Calculated properties

PBE+D3(BJ) gives In3Se2S (space group Cm) (-3% biaxial strain in the (001) plane) a cell volume per atom of 27.2 Å^3/atom. r²SCAN predicts that KLaRuO<sub>4</sub> (space group I4mm) (+4.5% biaxial strain parallel to (001), zero out-of-plane strain) has a density of states at the Fermi level of 0.811 states/eV per atom, an energy relative to the unstrained structure of 54.69 meV per atom and an average of the two in-plane principal stresses (tension taken as positive) of 12.15 GPa. r²SCAN predicts that corundum-type chromium sesquioxide (uniaxial strain ε = +2.25% along [11-20]) has a magnetic moment per atom of 0.00 μB/atom. LDA predicts that SnGeSi6 (space group R3m) (at 3 GPa) (remark: without LO-TO splitting) has a highest-frequency Γ mode without LO–TO splitting of 499 1/cm. rev-vdW-DF2 gives Nb2WMoS8 (space group P-6m2) (+1% uniaxial strain along [11-20]) (remark: doubtful) a density of states within about 0.4 eV of the Fermi energy of 0.363 states/eV per atom. GGA-PBE gives CuPt-type InGaAs<sub>2</sub> a cell volume per atom of 26.7 Å^3/atom. r²SCAN predicts that Zr<sub>3</sub>GeO<sub>8</sub> (space group Amm2) (remark: doubtful) has a directionally averaged hole effective mass (harmonic mean) of 1.779 m0. r²SCAN gives Zn<sub>4</sub>SnSiO<sub>8</sub> (space group F-43m) a calculated E<sub>g</sub> of 2.01 eV. PET-OMAD-S (machine-learned potential) predicts that YCd4SbO4 (space group P4/mmm) (at 7.5 GPa) (remark: without LO-TO splitting) has a highest-frequency Γ mode without LO–TO splitting of 460 1/cm. PBE+D3(BJ) gives 2H-stannic sulfide (applied [11-20]–[1-100] shear of +1.5%) a static dielectric constant κ of 15.4. In the lab, unstrained SnS2 (P-3m1) shows a static permittivity of 17.8 (in the basal plane). GGA-PBE gives Ba<sub>2</sub>TiPbO<sub>6</sub> (space group Fm-3m) (remark: doubtful) a calculated direct band gap of 1.271 eV. r²SCAN gives Cr<sub>2</sub>Nb<sub>2</sub>C<sub>3</sub> (space group I4/mmm) a density of states within about 0.2 eV of the Fermi energy of 0.558 states/eV per atom, a near-E<sub>F</sub> spin polarization of 21.51 % and a maximum atom-resolved spin moment of 1.957 μB. GGA-PBEsol predicts that V<sub>3</sub>CdN (space group Pm-3m) (fixed Ni<sub>3</sub>CdN cell) has a calculated E<sub>g</sub> of 0.00 eV. rev-vdW-DF2 predicts that fluorite-type Al2Cu (space group Fm-3m) has a cell volume per atom of 16.1 Å^3/atom. Experimentally, Al2Cu (I4/mcm) has a volume of 14.96 Å³/atom (diffraction). GGA-PBE predicts that CdHgPb<sub>3</sub>Se<sub>5</sub> (space group Imm2) has a directionally averaged hole effective mass (harmonic mean) of 1.722 m0. PBE+D3(BJ) predicts that BiNbC<sub>2</sub> (space group P6<sub>3</sub>mc) has a cell volume per atom of 18.3 Å^3/atom.